We ran HISS on Sc₂CoIn (P4/mmm) (-0.5% isotropic strain within the (100) plane) and found that its volume is 19.5 Å³/atom.
We ran PET-OMat-S (machine-learned potential) on anatase TiO2 (I41/amd) (-1.6% biaxial strain in the (001) plane) and found that its volume is 11.6 Å³/atom. Experiment gives unstrained TiO2 (I41/amd) a volume of 11.37 Å³/atom (298 K, diffraction).
When Ta7Ir (Pm-3) is calculated with PET-MAD-S 1.6 (machine-learned potential), the volume is 17.5 Å³/atom.
When PdGeSi (I4mm) is calculated with optB88-vdW, the volume is 17.2 Å³/atom.
When Ti₃FeRh₂ (P4/mmm) is calculated with PET-OMat-S (machine-learned potential), the volume is 14.3 Å³/atom.
We ran r²SCAN+rVV10 on α-elemental nitrogen (Pa-3) and found that its volume is 19.0 Å³/atom.
We ran N12 on Zr₂AuAl₂ (P4/mbm) and found that its volume is 18.6 Å³/atom.
We ran PBEsol on CsRbSn2O3 (R-3m) and found that its volume is 24.5 Å³/atom.